Computed values

When RbUAuTe3 (Cmcm) is calculated with LDA, the density of states within about 0.4 eV of the Fermi level is 1.193 states/eV per atom, the spin polarisation near the Fermi level is 98.68 % and the largest spin moment on one atom is 2.024 μB. We ran PBEsol on the (10-11) rhombohedral dibarium nitride surface (R-3m) (6.7 Å film) and found that its density of states within about 0.2 eV of the Fermi level is 0.547 states/eV per atom. We ran PBEsol on Ba2Si3O8 (P21/c) and found that its volume is 16 Å³/atom. Measurements on it find a volume of 15.64 Å³/atom (diffraction). When monoclinic BaCuCrTeS2 (P21/m) is calculated with PBEsol (remark: doubtful: the gap is so narrow that the bands may be inverted), the hole mass (harmonic mean over directions) is 0.884 m_e. When Rh substituting for Nb in Cu3Nb2O8 (P-1) (1 in 4) is calculated with r2SCAN+D3(BJ) (remark: not the ground state; doubtful), the net spin moment of the cell is 4 μB and the largest spin moment on one atom is 0.660 μB. When the (010) orthorhombic ordered Si0.5Sn0.5 surface (Pnnm) (12.7 Å film, hydrogen-capped) is calculated with r2SCAN, the ionization potential is 4.6 eV. We ran PBEsol on a neutral Co-on-Rh antisite in Mn4RhCo3 (I4/mmm) (32-atom cell) and found that its density of states within about 0.4 eV of the Fermi level is 0.877 states/eV per atom, its spin polarisation near the Fermi level is 70.53 %, its net spin moment of the cell is 64.53 μB and its largest spin moment on one atom is 2.812 μB. We ran PET-OMat-S (machine-learned potential) on C substituting for N (site 4 of 4) in Sc6GaN7 (C2/m) (1 in 21) and found that its substitution energy is 3.8 eV. When the (10-10) hexagonal Ti2Cu3Al surface (P63/mmc) (8.5 Å film) is calculated with PBEsol+DMFT, the largest lasting moment of a d shell in the paramagnet is 0.915 μB, the largest instantaneous moment of a d shell is 1.857 μB and the mass enhancement of the quasiparticles is 1.661. When trigonal HfTiGe (P31m) is calculated with HSE06, the density of states within about 0.4 eV of the Fermi level is 0.414 states/eV per atom. When the (11-20) trigonal ordered Hg0.25Zn0.75Se surface (P3m1) (4.1 Å film) is calculated with optB88-vdW, the ionization potential is 6.1 eV. When a Bi-on-S substitution (site 4 of 4) in rhombohedral TaWS4 (R3m) (1 in 16) is calculated with r2SCAN+SOC, the density of states within about 0.4 eV of the Fermi level is 0.241 states/eV per atom. We ran WC on a Hf-on-La substitution in perovskite lanthanum lutetium oxide (1 in 8) and found that its net spin moment of the cell is 1 μB and its largest spin moment on one atom is 0.308 μB. When a Li-on-Ir substitution in trigonal IrSn (P-3m1) (1 in 18) is calculated with r2SCAN+SOC, the density of states within about 0.4 eV of the Fermi level is 0.435 states/eV per atom. We ran MACE-MPA-0 (machine-learned potential) on the (100) monoclinic InGa3Al2P6 surface (C2) (5.9 Å film) and found that its surface energy is 0.7 J/m2. When a freestanding sheet of trigonal chromium sulfide chloride (P3m1) (2 layers) is calculated with HSE06, the magnetic moment is 1.0 μB/atom. When the (001) tetragonal Ir2Ni surface (I4/mmm) (5.4 Å film) is calculated with vdW-DF-C09 (remark: doubtful: it includes the strain energy of another functional's geometry), the surface energy is 3.8 J/m2. We ran r2SCAN+SOC on a neutral vacancy on the Pt sublattice (next to 3 Al, 4 Pt, 3 Sc and 1 Y) in hexagonal YScPt4Al2 (P-6m2) (32-atom cell) and found that its density of states within about 0.4 eV of the Fermi level is 0.488 states/eV per atom. We ran PBEsol on the (11-20) rhombohedral HgGa4Sb4Te surface (R3m) (6.5 Å film) and found that its electron affinity is 4.5 eV. When an Ag-on-Al substitution in tetragonal Pt2CuAl (P4/mmm) (1 in 8) is calculated with r2SCAN, the lattice constant a is 3.979 Å, the lattice constant c is 3.510 Å, the mean distance from the doped site to its 12 nearest neighbours is 2.754 Å and the change in volume per atom is 1.031 %. When a neutral vacancy on the O sublattice (3-fold site) in rhombohedral CaIn2TiO6 (R3) (40-atom cell) is calculated with PBEsol, the calculated widest gap near the Fermi level is 1.663 eV and the calculated gap between filled and empty levels is 1.663 eV. When a neutral Sr antisite on the Tl site (site 2 of 2) in rhombohedral BaSrTl2I6 (R3) (30-atom cell, from the pure elements) is calculated with r2SCAN, the formation energy is -1.3 eV. We ran r2SCAN+rVV10 on a neutral vacancy on the Pd sublattice (site 3 of 5) in tetragonal CrPd14Ga (P4/mmm) (32-atom cell) (remark: doubtful) and found that its net spin moment of the cell is 4.556 μB. We ran r2SCAN+rVV10 on kagome-staircase nickel orthovanadate and found that its formation energy is -2.0 eV/atom. We ran SevenNet-l3i5 (machine-learned potential) on tetragonal Sr2PdIn2Sn4 (I4/mmm) and found that its elastic constant C11 is 49.06 GPa, its elastic constant C12 is 48.67 GPa, its elastic constant C13 is 32.63 GPa, its elastic constant C33 is 74.74 GPa and its elastic constant C44 is -11.05 GPa. When monoclinic TaMoS2Te2 (Pm) is calculated with r2SCAN+rVV10, the formation energy is -0.7 eV/atom. When a Ga-on-Hg substitution (site 6 of 7) in monoclinic Hg7Se3Te4 (Cm) (1 in 21) is calculated with r2SCAN+SOC (remark: doubtful: it includes the strain energy of another functional's geometry), the substitution energy is -0.2 eV. We ran HSE12 on the (001) cubic FeSeS surface (P213) (5.5 Å film) and found that its calculated smallest direct gap is 3.432 eV. We ran PET-OMAD-S (machine-learned potential) on Cu10AlZn3Ga2 (Amm2) and found that its bulk modulus is 128 GPa. When a neutral S antisite on the Se site (site 5 of 5) in trigonal TaSn2SSe5 (P3m1) (36-atom cell) is calculated with AM05, the density of states within about 0.4 eV of the Fermi level is 0.251 states/eV per atom. We ran HSE06 on a Br-on-Cl substitution in a sheet of scandium oxychloride (1 in 8) and found that its substitution energy is 0.5 eV. We ran HSE06 on monoclinic Fe5Co3B8 (Cm) and found that its density of states within about 0.4 eV of the Fermi level is 0.248 states/eV per atom, its spin polarisation near the Fermi level is -21.99 % and its largest spin moment on one atom is 2.588 μB.